Calculated properties

tetragonal CaTiO3 (space group I4/mcm) (-0.75% uniaxial strain along [001]) was studied in r2SCAN (remark: doubtful), where its mean electron effective mass equals 0.86 electron masses.

PdCu (space group R-3m) (at 6 GPa) was studied in PBEsol, where its volume equals 12.7 Å³ per atom. In experiments on PdCu (Pm-3m) at ambient pressure, the volume is 13.34 Å³/atom (diffraction).

Cd₂Zn₃Se₅ (space group I4̄m2) (+2.4% biaxial strain in the (001) plane) was studied in r2SCAN, where its hole mass (harmonic mean over directions) equals 0.319 m_e, its energy relative to the unstrained cell equals 5.361 meV/atom and its mean in-plane stress, positive in tension equals 1.397 GPa.

Within rVV10, C16H11BrO (space group P21/c) (at 3 GPa) (remark: doubtful: the cell isn't fully relaxed) is found to have a hole mass (harmonic mean over directions) of 2.871 m_e.